First-principles data

At the PBEsol level, B1 HfN (-1% biaxial strain parallel to (001)) shows a V/N of 11.1 Å3/atom. Experimentally, unstrained HfN (Fm-3m) has a volume of 11.53 Å³/atom (diffraction).
At the MS2 level, MoRu (space group P4/mmm) shows a density of states N(E) averaged over approximately E$_{F}$ ± 0.2 eV of 1.056 states/eV per atom and a ⟨v$_{F}$⟩ of 5.956 10⁵ m/s.
According to PET-MAD-S 1.6 (machine-learned potential), C15 Laves phase BaPd2 (space group Fd-3m) (+2.4% biaxial strain in the (001) plane) has a V/N of 21.7 Å3/atom.
At the SevenNet-0 (machine-learned potential) level, NiCo$_{2}$Fe (space group P4mm, no. 99) shows an E$_{f}$ of 0.01 eV atom⁻¹.
At the r2SCAN level, TiHfCN (space group P4/mmm) (-2.4% biaxial strain in the (100) plane, other dimensions held) shows a density of states N(E) averaged over approximately E$_{F}$ ± 0.2 eV of 0.275 states/eV per atom, a ⟨v$_{F}$⟩ of 7.105 10⁵ m/s, an energy difference ΔE with respect to the unstrained lattice of 29.25 meV atom⁻¹ and an average in-plane stress (tensile positive) of -18.50 GPa.
At the PBE level, VKH$_{3}$ (space group Pm-3m, no. 221) shows a maximum atom-resolved spin moment of 1.948 μB.
According to PBE, Sr4Bi3 (space group I-43d) has an E$_{f}$ of -0.90 eV atom⁻¹.
At the PBE level, Fe$_{4}$TiLaSi$_{4}$ (space group C2/m, no. 12) (-1.5% axial strain in the [010] direction) (remark: doubtful) shows a total magnetic moment per atom of 0.08 Bohr magnetons per atom.
At the PBE level, InAgCs$_{2}$Cl$_{6}$ double perovskite (space group Fm-3m, no. 225) (pressure: 2 GPa) (remark: doubtful) shows a total (electronic + ionic) dielectric constant of 9.1.
At the PBEsol level, AuAsSSe (space group R3m, no. 160) (pressure: 3 GPa) shows a hole conductivity effective mass (directional harmonic mean) of 0.499 m0.
According to MS2, a nanosheet of MnI$_{2}$ has a total magnetic moment per atom of 0.00 Bohr magnetons per atom.
At the AM05 level, MnCoNi6 (space group Pmm2) (remark: doubtful: it includes the strain energy of another functional's geometry) shows an E$_{f}$ of 0.00 eV atom⁻¹.
At the PBE level, WRh (space group Pm-3m) shows a density of 15.47 g/cm3, a mean nearest-neighbor separation of 2.714 angstrom, a unit-cell parameter a of 3.134 angstrom and an average of the 8 shortest interatomic distances from the Rh site of 2.714 angstrom.
According to revPBE, Al$_{2}$BiLaO$_{6}$ (space group R32, no. 155) has a hole conductivity effective mass (directional harmonic mean) of 1.765 m0.
According to PBEsol, AlScO$_{3}$ (space group Imma, no. 74) has a hole conductivity effective mass (directional harmonic mean) of 1.266 m0 and an energy per atom referenced to the I4/mcm structure of -112.5 meV atom⁻¹.
According to PET-OMAD-S (machine-learned potential), In5P3As2 (space group R3m) has a frequency of the lowest Γ-point optical mode (negative values denote imaginary frequencies) of 32.89 cm^-1.
According to rev-vdW-DF2, ordered ZrSe$_{0.5}$Te$_{1.5}$ (space group P3m1, no. 156) has a V/N of 29.2 Å3/atom.
At the r2SCAN level, LiNiP2O7 (space group C2) shows a total magnetic moment per atom of 0.09 Bohr magnetons per atom.
At the GFN1-xTB (tight binding) level, In3GaN4 (space group P-43m) shows a V/N of 16.1 Å3/atom.
According to PBEsol, trigonal AlGaIn2N4 (space group No. 156) (P3m1 configuration, 40% heteroatomic pairs) has a unit-cell parameter a of 3.330 angstrom, a length of lattice vector c of 10.95 angstrom, a density of 6.037 g/cm3 and a mean nearest-neighbor separation of 1.973 angstrom.
According to PBE, Ga$_{3}$ScO$_{6}$ (space group R3, no. 146) has a calculated band-gap energy of 3.40 eV.
At the PBEsol level, SnGeSi (space group C2/m, no. 12) (+0.5% biaxial strain parallel to (001)) shows a maximum first-shell bond length around silicon of 2.591 angstrom and a (001) out-of-plane strain of -0.359 %.
According to PBE, GaScO$_{3}$ (space group R3c, no. 161) (-2% biaxial strain parallel to (0001)) has a V/N of 10.8 Å3/atom.
According to PBEsol, ordered Ge$_{0.25}$Si$_{0.75}$ (space group P-4m2, no. 115) (-3% biaxial strain parallel to (001)) has a V/N of 20.0 Å3/atom.
At the MACE-MPA-0 (machine-learned potential) level, a sheet of HfO2 shows an average in-plane Young's modulus Y$_{2D}$ of 132.3 N/m.
According to LDA, MnAuAs (space group P4/nmm, no. 129) (remark: not the ground state; doubtful: it includes the strain energy of another functional's geometry) has an E$_{f}$ of 0.26 eV atom⁻¹.
According to PBEsol, a nanosheet of NbO$_{2}$ has a unit-cell parameter a of 2.946 angstrom, a mean nearest-neighbor separation of 2.064 angstrom, a vertical height h between the lowest and highest atoms of 2.339 angstrom, a minimum first-shell distance around O of 2.064 angstrom and a maximum first-shell bond length around oxygen of 2.064 angstrom.
At the r2SCAN level, Zr$_{2}$CN (space group C2/m, no. 12) ((001) in-plane biaxial strain of +3.6%, no out-of-plane cell relaxation) shows a calculated band-gap energy of 0.00 eV.
According to PBE, Ga$_{3}$In$_{4}$As$_{7}$ (space group R3m, no. 160) has a unit-cell parameter a of 4.245 angstrom, a length of lattice vector c of 73.00 angstrom, a density of 5.217 g/cm3 and a mean nearest-neighbor separation of 2.570 angstrom.
According to PBE, GeHfO$_{4}$ (space group P2$_{1}$/c, no. 14) has an E$_{f}$ of -2.51 eV atom⁻¹.
At the PBEsol level, Nb$_{2}$KRbO$_{6}$ (space group P4/mmm, no. 123) (+0.8% axial strain in the [001] direction) (remark: doubtful) shows a hole conductivity effective mass (directional harmonic mean) of 1.484 m0.
At the PET-OMat-S (machine-learned potential) level, YbSi (space group Cmcm, no. 63) (+1% biaxial strain parallel to (100)) shows a V/N of 20.8 Å3/atom.